First-principles data

With r2SCAN, we obtain for a two-dimensional structure of Nb2WS4Se2 in Cm, monoclinic (1 layer thick) a density of states within about 0.2 eV of the Fermi level of 0.639 states/eV per atom.
With r2SCAN+rVV10, we obtain for CaLa2Ni2 in Cmmm a density of states within about 0.2 eV of the Fermi level of 0.846 states/eV per atom.
Calculations on the (0001) surface of gold indium antimonide Au5In2Sb2 in P-3m1, trigonal (13.6 Å thin film) with PBEsol (remark: doubtful) yield a density of states within about 0.2 eV of the Fermi level of 0.437 states/eV per atom.
Calculations on the (10-11) surface of palladium telluride Pd2Te3 in R-3c, rhombohedral (8.6 Å thin film) with HISS yield a density of states within about 0.2 eV of the Fermi level of 0.373 states/eV per atom.
Calculations on the (110) surface of HfTa3WC5 in I4mm (4.5 Å film) with PBEsol (remark: doubtful) yield a density of states within about 0.2 eV of the Fermi level of 0.446 states/eV per atom.
Calculations on the (10-10) intermetallic IrAl2 surface in P-62m, hexagonal (12.3 Å thin film) with r2SCAN+SOC yield a density of states within about 0.2 eV of the Fermi level of 0.325 states/eV per atom.
Calculations on the (010) surface of lanthanum copper oxide La2Cu2O5 in Pbam, orthorhombic (10.4 Å thin film) with PBEsol yield a density of states within about 0.2 eV of the Fermi level of 0.328 states/eV per atom.
Calculations on the (010) Sc6As5Se surface in C2/m, monoclinic (11.5 Å thin film) with r2SCAN+rVV10+SOC yield a density of states within about 0.2 eV of the Fermi level of 0.312 states/eV per atom.
When BaMn2Ge2 (I4/mmm) is measured, the ordered moment is 3.66 μB (for Mn, 2 K, neutron powder diffraction). With HSE06, we obtain for the barium manganese germanide BaMn2Ge2 in I4/mmm, tetragonal a density of states within about 0.2 eV of the Fermi level of 0.315 states/eV per atom, a spin polarisation near the Fermi level of 42.89 % and a largest spin moment on one atom of 3.946 μB.
With r2SCAN, we obtain for CaRhGeSi2 in I4mm, tetragonal a density of states within about 0.2 eV of the Fermi level of 0.377 states/eV per atom.
With HSE06, we obtain for Sc4Te4Se in C2/m a density of states within about 0.2 eV of the Fermi level of 0.351 states/eV per atom.
With HISS, we obtain for the (110) surface of Co4PdAl5 in P4/mmm (7.9 Å film) a density of states within about 0.2 eV of the Fermi level of 0.304 states/eV per atom.
Calculations on the (110) intermetallic ScNbCo2 surface in P4/mmm, tetragonal (8.6 Å thin film) with LDA yield a density of states within about 0.2 eV of the Fermi level of 0.939 states/eV per atom and a largest spin moment on one atom of 0.000 μB.
Calculations on the (110) intermetallic W2Pt3Pd surface in Pmm2, orthorhombic (4.5 Å thin film) with PBEsol yield a density of states within about 0.2 eV of the Fermi level of 0.824 states/eV per atom.
With r2SCAN+SOC, we obtain for Sc2PBi in R-3m, rhombohedral a density of states within about 0.2 eV of the Fermi level of 0.331 states/eV per atom and a mean Fermi velocity of 4.816 10⁵ m/s.
Calculations on VSn in P6/mmm with SCAN+rVV10 (remark: doubtful: the average over energy may be far from the value at the Fermi level itself, and can even change the other way) yield a density of states within about 0.2 eV of the Fermi level of 0.743 states/eV per atom.
With r2SCAN, we obtain for the (001) Nb3CN2 surface in Immm, orthorhombic (4.7 Å thin film) a density of states within about 0.2 eV of the Fermi level of 0.474 states/eV per atom.
With r2SCAN, we obtain for the (001) intermetallic Ta6W5Al surface in Immm, orthorhombic (20.5 Å thin film) a density of states within about 0.2 eV of the Fermi level of 0.667 states/eV per atom.
With PBEsol, we obtain for the (010) surface of lanthanum aluminum silicide La2AlSi in Amm2, orthorhombic (4.5 Å thin film) (remark: doubtful) a density of states within about 0.2 eV of the Fermi level of 1.255 states/eV per atom.
Calculations on the (110) intermetallic Y2PdGa surface in Fm-3m, cubic (9.9 Å thin film) with PBEsol yield a density of states within about 0.2 eV of the Fermi level of 0.578 states/eV per atom.
With PBEsol, we obtain for the (010) surface of indium gold zirconium telluride InAuZrTe3 in Cmcm, orthorhombic (22.4 Å thin film) a density of states within about 0.2 eV of the Fermi level of 0.176 states/eV per atom.
Calculations on the (100) surface of palladium zinc silicide Pd5Zn2Si in Pbam, orthorhombic (5.4 Å thin film) with HSE12s yield a density of states within about 0.2 eV of the Fermi level of 0.315 states/eV per atom.
Calculations on a (100) slab of LaPdGe2Si (thickness ≈ 11 Å, indices referred to the ordered cell) with vdW-DF2 yield a density of states within about 0.2 eV of the Fermi level of 0.422 states/eV per atom.
With r2SCAN, we obtain for intermetallic ZrTiMoPd in F-43m, cubic a density of states within about 0.2 eV of the Fermi level of 0.436 states/eV per atom and a mean Fermi velocity of 3.779 10⁵ m/s.